MgCr2O4 (space group Cmcm) was studied in MS2, where its m_spin(Cr) equals 2.29 μB. In the lab, MgCr2O4 (I41/amd) shows an ordered moment of 2.08 μB (for Cr, neutron diffraction).